With r2SCAN meta-GGA, we obtain for Sr2YSnN3 [P4_2/mcm] a net magnetic moment μ of 0.0 μ_B/atom.
With r2SCAN+rVV10, we obtain for NaGaSn7 [P-43m] a B_0 of 44 GPa.
With r2SCAN meta-GGA, we obtain for ZrTi2C [P3m1] a net magnetic moment μ of 0.0 μ_B/atom.
With HSE06 hybrid DFT, we obtain for AsTeCl [P3c1] a computed bandgap energy of 1.9 eV.
With r2SCAN+U, we obtain for ZnFeInO4 [P-6m2] an E_form of -1.8 eV/atom.
Calculations on ThCuAsSe [P3m1] with HSE06 hybrid DFT yield a computed bandgap energy of 1.6 eV.
With r2SCAN+U+rVV10, we obtain for MnFe3In4O12 [Pmma] a shear modulus of elasticity of 74 GPa and an elastic modulus of 197 GPa.
Calculations on Zr2OsIrSb [P3m1] with r2SCAN meta-GGA yield a B_0 of 176 GPa.
Calculations on the As2TeS2 (401) surface [Cmc2_1] with r2SCAN+rVV10 yield a surface energy per unit area of 0.3 J/m^2.
With HSE06 hybrid DFT, we obtain for LiMnN [P4/nmm] a computed bandgap energy of 1.9 eV.
Calculations on 4H-strontium manganite with r2SCAN+U yield a B_0 of 140 GPa. As measured, SrMnO3 (P63/mmc) has a bulk modulus of 115.6 GPa (4-layer polytype, powder, synchrotron XRD in diamond anvil cell).
Calculations on LiMg8Mn2ScV3O15 [P1] with r2SCAN+U yield a computed bandgap energy of 2.0 eV.
With r2SCAN meta-GGA, we obtain for BaCoGaN2 [P2_1] an E_form of -0.5 eV/atom.
Calculations on BaMoO3 [P4/mmm] with r2SCAN+U yield a crystal density of 6.86 g/cc and an E_hull (compound itself excluded from the hull) of -55 meV/atom. As measured, BaMoO3 (cubic perovskite, Pm-3m) has a density of 7.08 g/cm³ (theoretical density).
With r2SCAN meta-GGA, we obtain for BaAl2ZrO6 [C2/c] an E_form of -3.4 eV/atom.
With r2SCAN+rVV10, we obtain for InAlNbSe5 [P-1] (remark: the magnetic order is undecided) a maximum on-site magnetic moment of 0.56 Bohr magnetons, a spontaneous magnetization of 0.05 T and a Fermi-level spin polarization magnitude of 58 %.
With r2SCAN+U, we obtain for SrCuO2 [P6/mmm] a net magnetization after relaxing the spin orientations of 0.00 T and a net magnetisation per magnetic atom with non-collinear spins allowed of 0.00 Bohr magnetons.
With r2SCAN meta-GGA, we obtain for NaBeNi4Al6O18 [P2_1/m] a net magnetic moment μ of 0.0 μ_B/atom.
Calculations on Mg6Sb3As [P3m1] with HSE06+D3 yield a Heyd–Scuseria–Ernzerhof (HSE06) bulk modulus B of 55 GPa, a HSE06 shear modulus G of 24 GPa, a Young's modulus calculated with HSE06 of 62 GPa, a bulk-to-shear modulus ratio of 2.33 and a lowest shear modulus over all planes and directions of 14.8 GPa.
With r2SCAN+rVV10, we obtain for Sn2MoO7 [P2_1/c] a crystal density of 6.05 g/cc, an E_hull (compound itself excluded from the hull) of 42 meV/atom, a cohesive energy of 5.26 eV/atom and an electronic density of states at the Fermi level N(E_F) of 0.08 per eV per atom.
Calculations on YFe2SiC [Cmcm] (u: 7.9, j: 0.97, double counting: fixed, bands: r2scan, kelvin: 600) with r2SCAN+DMFT at 600 K with U = 7.9 eV, J = 0.97 eV and a fixed double counting yield a relative DMFT spectral weight of the magnetic ions at the poorer gap edge (taken as 0 for no gap or a gap set by a wide band) of 0.00 %.
Calculations on Sc4BN5 [P2_1/c] with r2SCAN meta-GGA yield a net magnetic moment μ of 0.0 μ_B/atom.
With r2SCAN+rVV10, we obtain for Co3AsP [R3m] an atomic volume of 12 A^3/atom.
With r2SCAN meta-GGA, we obtain for Tl4TiO4 [P4_2/n] a net magnetic moment μ of 0.0 μ_B/atom.